Computed values

## monoclinic Pb3ZrTi2O9 (space group Pm, No. 6), -1.5% uniaxial strain along [010]
MACE-MPA-0+D3(BJ) (machine-learned potential) results
mean atomic volume: 13.6 Å3/atom

## cubic PbHfO3 (space group Pm-3m, No. 221), at 4 GPa
GGA-PBE results
mean atomic volume: 14.1 Å3/atom
experimental value: PbHfO3 (Pbam) at ambient pressure: volume 14.10 Å³/atom (100 K, diffraction)

## In2SeS (space group P-6m2), -1% biaxial strain in the (0001) plane
r2SCAN+D3(BJ) results
mean atomic volume: 27.7 Å3/atom

## tetragonal SrLa4HgSe8 (space group I-4, No. 82)
PBE+D3(BJ) results
mean atomic volume: 26.6 Å3/atom

## tetragonal PbSrTi2O6 (space group I-42m, No. 121)
MACE-MPA-0 (machine-learned potential) results
mean atomic volume: 12.4 Å3/atom

## hexagonal RbLi4La (space group P6/mmm, No. 191)
MACE-MPA-0 (machine-learned potential) results
remark: doubtful: it relaxed to a cell whose proportions differ from the given one's by over 8%
mean atomic volume: 36.9 Å3/atom

## VS (space group Cmcm)
PBE+D3(BJ)-ATM results
mean atomic volume: 12.8 Å3/atom
experimental value: VS (P63/mmc): volume 14.21 Å³/atom (diffraction)

## PbAl2ZrO6 (space group P4/mmm)
MACE-MPA-0 (machine-learned potential) results
mean atomic volume: 10.6 Å3/atom

## orthorhombic ordered Ge0.5Si0.5O2 (space group Cmmm, No. 65)
PET-OMat-S (machine-learned potential) results
mean atomic volume: 8.9 Å3/atom

## tetragonal TiWO5 (space group I4mm, No. 107), at 5 GPa
GGA-PBE results
mean atomic volume: 17.1 Å3/atom

## monoclinic Sn2GeC (space group Pm, No. 6)
PET-OMat-S (machine-learned potential) results
mean atomic volume: 22.2 Å3/atom

## hexagonal ScTaInC (space group P6_3mc, No. 186), +0.8% biaxial strain in the (0001) plane
PET-OMAD-S (machine-learned potential) results
mean atomic volume: 16.4 Å3/atom

## tetragonal Ti5Co11 (space group P4mm, No. 99)
EAM (force field) results
mean atomic volume: 13.0 Å3/atom

## orthorhombic RhCo3 (space group Cmmm, No. 65)
GGA-PBE results
mean atomic volume: 11.9 Å3/atom

## tetragonal ordered Ga0.25Al0.75As (space group P-4m2, No. 115)
LDA results
mean atomic volume: 22.3 Å3/atom

## MgZnSSe (space group P3m1)
PBE+D3(BJ) results
mean atomic volume: 23.0 Å3/atom